C8H5BrN2S (P-1): theory against experiment

### Volume
| source | value | notes |
|---|---|---|
| r2SCAN+rVV10 | 11.62 Å³/atom | calculated |
| expt. | 12.42 Å³/atom | 291 K, diffraction |